optB88-vdW gives rhombohedral Ge2Sb2Se6Sn in No. 160 a density of states within about 0.4 eV of the Fermi level of 0.202 states/eV per atom.
HSEsol predicts that δ-HfN has a calculated band gap of 0.00 eV. Measurements on it find a band gap of 0 eV (a metal, no gap).
MACE-MPA-0 (machine-learned potential) gives orthorhombic manganese aluminum telluride MnAl2Te4 in No. 42 (-1.6% biaxial strain in the (001) plane) an energy relative to the unstrained cell of 3.087 meV/atom and a mean in-plane stress, positive in tension of -0.980 GPa.
r2SCAN gives cubic CO4Si in No. 216 (remark: doubtful) a hole mass (harmonic mean over directions) of 1.417 m_e.
r2SCAN+D3(BJ) predicts that hexagonal barium arsenide BaAs2 in No. 191 (on the lattice of BaSi2) (remark: doubtful) has a mean Fermi velocity of 7.255 10⁵ m/s.
LDA gives tetragonal tin zirconium titanium oxide Sn2ZrTiO6 in No. 123 (at 8 GPa) a calculated smallest direct gap of 1.065 eV.
PBE+D3(BJ) predicts that wurtzite GaSb in P63mc (remark: doubtful: the gap is so narrow that the bands may be crossed or inverted) has a calculated band gap of 0.08 eV. Experimentally, GaSb (P63mc) has a band gap of 0.84 eV (nanostructure, monochromated valence EELS onset).
EAM (force field) predicts that rhombohedral intermetallic TaAl5 in No. 167 (+2.25% uniaxial strain along [0001], other dimensions held) (remark: doubtful: it relaxed to a cell whose proportions differ from the given one's by over 8%) has an energy relative to the unstrained cell of 2.401 meV/atom and a uniaxial stress, positive in tension of 1.988 GPa.
PBEsol+D3(BJ) gives cubic cadmium zinc sulfide Cd3ZnS4 in No. 215 (on the lattice of Cd3ZnSe4) a Poisson's ratio (Hill average) of 0.246, a longitudinal speed of sound in a polycrystal of 3.927 km/s, a transverse speed of sound in a polycrystal of 2.278 km/s and an elastic Debye temperature of 254.5 K.
r2SCAN predicts that tetragonal CNNb2 in No. 129 (-2.4% uniaxial strain along [001]) has a mean transverse strain of 0.431 %.
MACE-MPA-0 (machine-learned potential) gives AlGeN2 in P63/mmc a volume of 11.9 Å³/atom.
optB88-vdW predicts that an ultrathin sheet of tungsten molybdenum telluride WMoTe4 has an ionization potential of 4.90 eV.
PBE gives CaAl2Si2-type As2BaCd2 in No. 164 an elastic constant C44 of 22.70 GPa.
PBEsol predicts that tetragonal C2SiW in No. 115 has a density of states within about 0.2 eV of the Fermi level of 0.676 states/eV per atom, a mean Fermi velocity of 4.081 10⁵ m/s, a shear modulus (Hill average) of 70.07 GPa, a Young's modulus (Hill average) of 190.3 GPa, an elastic constant C11 of 352.1 GPa and an elastic constant C12 of 122.3 GPa.
LDA predicts that an ultrathin sheet of BrNZr (-1% biaxial strain in its plane) (remark: without LO-TO splitting) has a highest zone-center phonon of 686 cm-1.
r2SCAN+D3(BJ) gives NbMoSe3Te in P3m1 (+2% biaxial strain in the (0001) plane) an energy relative to the unstrained cell of 9.742 meV/atom and a mean in-plane stress, positive in tension of 3.572 GPa.
PBE predicts that an ultrathin sheet of manganese gallium sulfide MnGa2S4 (+0.75% biaxial strain in its plane) has a mean distance to the nearest neighbour of 2.354 Å, a height between the outermost atoms of 9.139 Å, a shortest distance from Mn to its first shell of neighbours of 2.320 Å and a longest distance from Mn to its first shell of neighbours of 2.430 Å.
PBE0@PBE gives rhombohedral gallium aluminum oxide GaAlO3 in No. 161 (+1.5% biaxial strain in the (0001) plane) a calculated smallest direct gap of 6.120 eV. Experimentally, GaAlO3 (alloy, R-3c) has a band gap of 6.45 eV (film, XPS energy-loss onset).
PBE gives hexagonal intermetallic KCo2Hg9 in No. 191 (-2% uniaxial strain along [1-100]) a volume of 25.1 Å³/atom.
PBEsol predicts that an ultrathin sheet of molybdenum sulfide MoS2 (-1.6% biaxial strain in its plane) (remark: without LO-TO splitting) has a highest zone-center phonon of 479 cm-1.
SevenNet-0+D3(BJ) (machine-learned potential) predicts that tetragonal barium lead hafnium oxide Ba2PbHfO6 in No. 123 has a shear modulus (Hill average) of 80.55 GPa, a Young's modulus (Hill average) of 200.5 GPa, an elastic constant C11 of 258.7 GPa, an elastic constant C12 of 64.25 GPa, an elastic constant C13 of 66.29 GPa and an elastic constant C33 of 265.1 GPa.
PBE predicts that open-framework Si (Si24) in Cmcm has a bulk modulus of 78 GPa. Experiment gives it a bulk modulus of 91 GPa (powder, synchrotron X-ray diffraction in a diamond anvil cell).
WC predicts that fluorite HfO2 (at 6 GPa) has a hole mass (harmonic mean over directions) of 0.717 m_e.
PBEsol gives tetragonal intermetallic BaAl4 in No. 139 (+4.5% biaxial strain in the (001) plane) a volume of 24.2 Å³/atom.